GeSi5N8 (space group Pm), -0.8% uniaxial strain along [100] by GGA-PBE -> volume per atom 10.9 Å³/atom
NiCoSi4 (space group R-3m) by PET-OMat-S (machine-learned potential) -> volume per atom 13.0 Å³/atom
SnHfO4 (space group R-3m) by SevenNet-0 (machine-learned potential) -> volume per atom 11.2 Å³/atom
TiSi3C4 (space group P3m1), -0.8% equibiaxial strain in (0001) by PET-MAD-S 1.6+D3(BJ) (machine-learned potential) -> volume per atom 10.7 Å³/atom
skutterudite IrSb3, -0.8% [111] uniaxial strain by SevenNet-0 (machine-learned potential) -> volume per atom 25.9 Å³/atom; vs experimental value: unstrained IrSb3 (Im-3): volume = 24.76 Å³/atom (diffraction)
ordered GaAs0.75Sb0.25 (space group R3m), -2.4% equibiaxial strain in (0001) by PET-OMAD-S (machine-learned potential) -> volume per atom 23.3 Å³/atom
VCo2NiSi2 (space group P21/m), +1% uniaxial strain along [001] by PET-OMat-S (machine-learned potential) -> volume per atom 11.6 Å³/atom
ordered Hf1.5Ti1.5C2 (space group P3m1), pressurized to 12 GPa by WC -> volume per atom 12.7 Å³/atom
Ga3N2As (space group Imm2) by WC -> volume per atom 14.8 Å³/atom
InTlSSe (space group P4/mmm), pressurized to 0.5 GPa by PET-OMAD-S (machine-learned potential) -> volume per atom 23.8 Å³/atom
Al2GaInSb4 (space group P-4m2) by PET-OMat-S (machine-learned potential) -> volume per atom 31.7 Å³/atom
W2Ta2ZrC5 (space group Imm2) by PET-OMat-S (machine-learned potential) -> volume per atom 11.2 Å³/atom